Calculated properties

| Compound | Symmetry | System | Functional | Remark | Result | observed |
|---|---|---|---|---|---|---|
| double perovskite strontium aluminum niobate | - | uniaxial strain ε = +1.6% along [110] | r²SCAN | - | lowest zone-center optical phonon frequency (negative if imaginary) 16.06 cm^-1; ε∞ (isotropic average) 4.237; orientationally averaged refractive index in the long-wavelength limit 2.058 | - |
| Ca4Po3Te | Pm-3m | - | LDA (VWN) | - | calculated minimum vertical band gap 1.334 eV | - |
| Cd7S5SeTe | R3m | - | MACE-MPA-0 (machine-learned potential) | without LO-TO splitting | highest optical phonon frequency at Γ 243 cm^-1 | - |
| Al5GaP6 | P-4m2 | at p = 2 GPa | HSE | - | calculated bandgap energy 2.24 eV | - |
| InK3Br4 | I4/mmm | ε_biax = +2.4% in the (001) plane | GGA-PBEsol | without LO-TO splitting | highest optical phonon frequency at Γ 125 cm^-1 | - |
| Y2MgO4 | Cmce | - | optB88-vdW | - | conduction-band effective mass 1.11 m_0 | - |
| SnZnSc2O6 | R3 | +2% strain along the [0001] axis, no transverse cell relaxation | r²SCAN | - | lowest zone-center optical phonon frequency (negative if imaginary) 92.31 cm^-1; ε∞ (isotropic average) 4.299; orientationally averaged refractive index in the long-wavelength limit 2.073; optical birefringence (extraordinary minus ordinary) -0.036 | - |
| InAgTeSe | I2_12_12_1 | - | HSE | - | calculated bandgap energy 0.97 eV | - |
| L12 NbZn3 | Pm-3m | - | HSE | - | lowest zone-center optical phonon frequency (negative if imaginary) 155.0 cm^-1 | - |
| diyttrium carbide electride | R-3m | ε_biax = -0.8% in the (0001) plane | optB88-vdW | - | atomic volume 22.4 Å^3/atom | unstrained Y2C (R-3m): volume 22.71 Å³/atom (diffraction) |
| SnAlSc6 | P4/mmm | - | SCAN | doubtful: it includes the strain energy of another functional's geometry | enthalpy of formation -0.36 eV/atom | - |
| Ti2NiTa | P4/mmm | - | GGA-PBEsol | - | ΘD (elastic) 264.5 K | - |